{"compound": "AlAs₂GaIn₂P₂", "space_group": "P2", "method": "HSE", "mean separation ⟨d⟩ between gallium and its 4 closest neighbors [Å]": 2.439, "mean separation ⟨d⟩ between aluminum and its 4 closest neighbors [Å]": 2.433}
{"compound": "manganese ruthenium phosphide MnRuP₄", "space_group": "P2/m", "method": "MACE-MPA-0 (machine-learned potential)", "V/N [Å³/atom]": 14.0}
{"compound": "intermetallic Sr₂Pt₂Al₃", "space_group": "C2/m", "method": "HSE", "E_form [eV atom⁻¹]": -0.91}
{"compound": "zirconium indium boride Zr₃InB", "space_group": "Pm-3m", "system": "neutral missing boron atom, 35-atom cell", "method": "GGA-PBEsol", "density of electronic states g(E) within roughly 0.4 eV on either side of the Fermi level [states/eV per atom]": 0.719}
{"compound": "fcc Fe", "space_group": "Fm-3m", "system": "Co substituting for Fe, 3.7% Co", "method": "PBEsol+DMFT", "highest long-lived on-site d-electron moment in the paramagnetic (PM) phase [μ_B]": 1.648, "highest instantaneous on-site magnetic moment of the d electrons [μ_B]": 2.355}
{"compound": "intermetallic IrGaAl₄", "space_group": "I4₁/amd", "system": "(010) surface plane, 8.4 Å film", "method": "HSE", "computed E_gap [eV]": 0.00}
{"compound": "In6P4SbAs", "space_group": "C222", "method": "r2SCAN+rVV10", "conduction-band effective mass [m₀]": 0.04}
{"compound": "YAlN2", "space_group": "P-4m2", "system": "Cd substituting for Al, 1 in 8", "method": "r2SCAN+SOC", "remark": "doubtful: it includes the strain energy of another functional's geometry", "ΔE_sub [eV]": 3.38}
{"compound": "chromium iron silicide CrFeSi", "space_group": "F-43m", "system": "(110) surface plane, 5.6 Å film", "method": "r2SCAN+SOC", "remark": "doubtful", "largest on-site spin moment [μ_B]": 2.941, "maximum absolute local orbital moment [μ_B]": 0.025}
{"compound": "AsGaInN", "space_group": "R3m", "method": "PET-OMat-S (machine-learned potential)", "VRH shear modulus G [GPa]": 27.78, "Hill-averaged Young's modulus [GPa]": 73.88, "elastic stiffness coefficient c11 [GPa]": 104.9, "elastic stiffness coefficient c12 [GPa]": 57.07, "elastic stiffness coefficient c13 [GPa]": 42.95, "elastic stiffness coefficient c33 [GPa]": 161.1}
{"compound": "strontium tin sulfide Sr₂SnS₃", "space_group": "C2/c", "system": "(001) surface plane, 11.9 Å film", "method": "r2SCAN+rVV10", "surface energy [J m-2]": 0.58}
{"compound": "Ti2Mn3Si", "space_group": "P63/mmc", "method": "r²SCAN", "density of electronic states g(E) within roughly 0.4 eV on either side of the Fermi level [states/eV per atom]": 1.022, "VRH shear modulus G [GPa]": 111.8, "Hill-averaged Young's modulus [GPa]": 287.8, "elastic stiffness coefficient c11 [GPa]": 390.9, "elastic stiffness coefficient c12 [GPa]": 153.4, "elastic stiffness coefficient c13 [GPa]": 136.8}
{"compound": "ordered Mn₂Ga₀.₅Al₀.₅", "space_group": "Cmmm", "system": "(100) surface plane, 3.9 Å film", "method": "HSE", "computed E_gap [eV]": 0.00}
{"compound": "zirconium molybdenum germanide Zr₂MoGe₂", "space_group": "P4/mbm", "system": "(101) surface plane, 9.9 Å film", "method": "r²SCAN", "density of electronic states g(E) within roughly 0.2 eV on either side of the Fermi level [states/eV per atom]": 0.580}
{"compound": "barium manganese oxide Ba₂MnO₃", "space_group": "C2/c", "system": "lanthanum-on-barium substitution (site 2 of 2), 1 in 8", "method": "PBEsol+DMFT", "remark": "not the ground state", "highest long-lived on-site d-electron moment in the paramagnetic (PM) phase [μ_B]": 4.748, "highest instantaneous on-site magnetic moment of the d electrons [μ_B]": 4.775}
{"compound": "intermetallic MgZr₂Ti", "space_group": "P4/mmm", "system": "(110) surface plane, 6.4 Å film", "method": "GGA-PBEsol", "surface energy [J m-2]": 1.62}
{"compound": "intermetallic LaAu₅", "space_group": "P6/mmm", "method": "GGA-PBEsol", "density of electronic states g(E) within roughly 0.4 eV on either side of the Fermi level [states/eV per atom]": 0.543}
{"compound": "Ge2SnTe4", "space_group": "C2/m", "method": "GGA-PBEsol", "V/N [Å³/atom]": 29.0}
{"compound": "magnesium copper antimonide MgCuSb", "space_group": "P6₃mc", "method": "r²SCAN", "V/N [Å³/atom]": 19.5, "expt.": "MgCuSb (F-43m): volume = 19.55 Å³/atom (diffraction)"}
{"compound": "AsCrTe", "space_group": "Pca2₁", "system": "(100) surface plane, 6.3 Å film", "method": "HSE", "largest on-site spin moment [μ_B]": 3.375}
{"compound": "CuGa₂PSe₂", "space_group": "I-4m2", "method": "HSE", "computed E_gap [eV]": 1.28}
{"compound": "BrIKRb", "space_group": "P4/mmm", "system": "tellurium-on-iodine substitution, 1 in 8", "method": "r²SCAN", "total spin magnetic moment of the cell [μ_B]": 0.998, "largest on-site spin moment [μ_B]": 0.455}
{"compound": "intermetallic Sr₂Ga₃", "space_group": "C2/c", "system": "germanium-on-gallium substitution (site 3 of 3), 1 in 18", "method": "r2SCAN+D3(BJ)", "ΔE_sub [eV]": -0.63}
{"compound": "barium molybdenum fluoride BaMoF₆", "space_group": "R-3m", "system": "(11-20) surface plane, 3.7 Å film", "method": "HSE", "valence band maximum below the vacuum level [eV]": 6.58}